## O<sub>6</sub>RuSnSr<sub>2</sub> [I4/m, no. 87], uniaxial strain ε = +1.6% along [001]
SevenNet-0 (machine-learned potential) results
volume: 13.3 Å^3/atom

## CoMn<sub>2</sub>Ni [Pmmm, no. 47], P = 4 GPa
MEAM (force field) results
volume: 11.3 Å^3/atom

## In3Ga3N4Sb2 [Cm], +3% biaxial strain in the (100) plane
MACE-MPA-0 (machine-learned potential) results
energy difference ΔE with respect to the unstrained lattice: 8.509 meV atom⁻¹
avg. in-plane stress (+ = tension): 2.198 GPa

## Bi4AsO4I [C2/m]
MACE-MPA-0 (machine-learned potential) results
compression modulus: 43 GPa

## HfNb<sub>2</sub>O<sub>9</sub>Pb<sub>3</sub> [Cmmm, no. 65], -0.5% biaxial strain parallel to (001)
r²SCAN results
density of electronic states g(E) within roughly 0.4 eV on either side of the Fermi level: 0.305 states/eV per atom
energy difference ΔE with respect to the unstrained lattice: 0.888 meV atom⁻¹
avg. in-plane stress (+ = tension): -1.951 GPa

## In<sub>2</sub>MnO<sub>6</sub>Ti [P-6m2, no. 187]
GGA-PBEsol results
density of electronic states g(E) within roughly 0.2 eV on either side of the Fermi level: 0.328 states/eV per atom
DOS spin polarization near E<sub>F</sub>: 12.41 %
largest single-site spin moment (m<sub>max</sub>): 3.273 μB

## Cu5FeSe6 [P3m1], +1.5% biaxial strain in the (0001) plane
GGA-PBEsol results
calculated energy gap: 0.00 eV

## hessite (Ag<sub>2</sub>Te), +1.6% biaxial strain parallel to (010)
SCAN results
remark: doubtful
density of electronic states g(E) within roughly 0.4 eV on either side of the Fermi level: 0.062 states/eV per atom

## Cl<sub>3</sub>Sc [P6<sub>3</sub>/m, no. 176]
HSE03 results
calculated E<sub>g</sub>^dir: 4.340 eV

## Ga<sub>2</sub>NP [P3m1, no. 156]
GGA-PBEsol results
density of electronic states g(E) within roughly 0.2 eV on either side of the Fermi level: 0.083 states/eV per atom

## Heusler Co2MnSi [Fm-3m]
LDA results
net spin moment: 1.25 Bohr magnetons per atom
measured: saturation moment per atom = 1.27 μB

## MoP [Fm-3m, no. 225]
GGA-PBEsol results
volume: 14.8 Å^3/atom
measured: MoP (P-6m2): volume = 14.35 Å³/atom (diffraction)